With DFT-PBE, we obtain for ordered AlAs₀.₇₅Sb₀.₂₅ in Cm, No. 8 (remark: doubtful: it includes the strain energy of another functional's geometry) an E_form of -0.37 eV per atom.
With SevenNet-l3i5 (machine-learned potential), we obtain for MoNbVSi6 in P2 a bulk elastic modulus of 186 GPa.
Calculations on zinc blende aluminium arsenide with hybrid DFT (HSE06) yield a computed energy band gap of 2.13 eV. In experiments on AlAs (F-43m), the band gap is 2.13 eV (indirect).
Calculations on simple cubic Ge in Pm-3m with MS2 yield a DOS near EF (about ±0.2 eV) of 0.450 states/eV per atom.
With DFT (LDA), we obtain for delafossite AgAlO2 in R-3m a computed energy band gap of 1.66 eV. Experimentally, AgAlO2 (R-3m) has a band gap of 3.2 eV (3-layer polytype, powder, diffuse reflectance).
Calculations on boron nitride in Fmm2, No. 42 with r²SCAN+rVV10 yield an atomic volume of 8.9 Å³ per atom. As measured, BN (F-43m) has a volume of 5.91 Å³/atom (diffraction).
Calculations on ordered TiW₀.₅Mo₀.₅Al₆ in I4/mmm, No. 139 (under an applied pressure of 9 GPa) with LAK yield a DOS near EF (about ±0.4 eV) of 0.211 states/eV per atom.
With PBE+D3(BJ), we obtain for ordered In₀.₅Ga₀.₅Se₀.₅Te₀.₅ in R3m, No. 160 an atomic volume of 29.6 Å³ per atom.
With PW91, we obtain for a sheet of GeSc₂Se₂Te₂ (remark: doubtful) an ionization energy of 5.39 eV.
Calculations on TaNbC2 in Pmm2 with DFT-PBEsol yield an E_form of -0.23 eV per atom.
Calculations on a sheet of GeSb2SeTe3 with HSE06@PBE (remark: doubtful) yield an ionization energy of 4.70 eV.
With DFT-PBE, we obtain for cobalt monoxide in P4₂/mmc, No. 131 a DOS near EF (about ±0.2 eV) of 1.227 states/eV per atom, an average electron speed at the Fermi level of 1.442 10⁵ m/s, a spin polarization near the Fermi level of -68.76 % and a largest local magnetic moment (spin contribution) of 0.439 μB. In the lab, CoO (NaCl type, Fm-3m) shows an ordered moment of 3.8 μB (for Co, extrapolated to 0 K).
With DFT (r2SCAN), we obtain for Ru₂Rh in Cmcm, No. 63 a unit-cell edge length a of 8.120 angstrom, a lattice constant b of 4.688 angstrom, a length of lattice vector c of 4.287 angstrom, a mass per unit volume of 12.42 g cm⁻³, an average distance from each atom to its closest neighbor of 2.650 angstrom and a minimum distance from Rh to its nearest neighbors of 2.655 angstrom.
Calculations on YGaN₂ in P-4m2, No. 115 with MACE-MPA-0+D3(BJ) (machine-learned potential) (remark: without LO-TO splitting) yield a maximum zone-center phonon frequency (no LO-TO splitting) of 576 1/cm.
Calculations on SnGeGaSb₃Te₈ in Pm, No. 6 with PET-OMat-S (machine-learned potential) yield an atomic volume of 30.9 Å³ per atom.
With PET-MAD-S 1.6+D3(BJ) (machine-learned potential), we obtain for Rb₂BaZnF₆ in P4/mmm, No. 123 an atomic volume of 20.0 Å³ per atom.
Calculations on hcp cobalt metal in P6₃/mmc, No. 194 with DFT-PBEsol yield a lowest optical phonon frequency at Γ (imaginary shown as negative) of 162.0 1/cm.
Calculations on WSeTe in P-3m1, No. 164 with HSE06@PBE yield a computed energy band gap of 1.09 eV.
With rev-vdW-DF2, we obtain for NbHfTe₄ in P-6m2, No. 187 an atomic volume of 28.5 Å³ per atom.
With MACE-MPA-0 (machine-learned potential), we obtain for Pb2ZrHfO6 in Amm2 a lowest optical phonon frequency at Γ (imaginary shown as negative) of -60.50 1/cm.
Calculations on ordered Sc₀.₅Al₀.₅N in P3m1, No. 156 (uniaxially strained by -2.4% along [11-20]) with HSEsol yield a computed energy band gap of 4.42 eV.
Calculations on Zn2In3AlO8 in R-3m with PBEsol+U yield a hole effective mass mh* harmonically averaged over directions of 1.439 m0.
With GW (G₀W₀@PBE), we obtain for InAlN2 in P3m1 (+1% biaxial strain in the (0001) plane) a computed lowest direct bandgap of 1.815 eV. As measured, Al0.5In0.5N (alloy, wurtzite, P63mc) has an optical gap of 2.56 eV (film, sputtered on sapphire, degenerate n-type 10^20-10^21 cm-3, Burstein-Moss shifted).
Calculations on ordered Ga₀.₄Al₀.₆Sb in Imm2, No. 44 with DFT (r2SCAN) yield a longest Ga bond length in the first coordination shell of 2.664 angstrom.